DFT results

crystal, symmetry, case, theory, remark, highest optical phonon frequency at Γ [cm⁻¹], experimental value
silver(II) sulphate, "P-1, no. 2", ε_biax = -1.5% in the (010) plane, r2SCAN meta-GGA, without LO-TO splitting, 1095, "unstrained AgSO4 (beta, monoclinic CuSO4-related, P21/c): highest zone-centre phonon 1184 cm⁻¹ (powder, Raman spectroscopy)"
Zn7BeS5Se3, "P3m1, no. 156", -, PET-OMat-S+D3(BJ) (machine-learned potential), without LO-TO splitting, 588, -
AlGa2P2As, "P-3m1, no. 164", at a pressure of 3 GPa, r2SCAN meta-GGA, without LO-TO splitting, 298, -
Al4Ga3InLa2Ba2, "I4mm, no. 107", -, PET-OMat-S (machine-learned potential), without LO-TO splitting, 259, -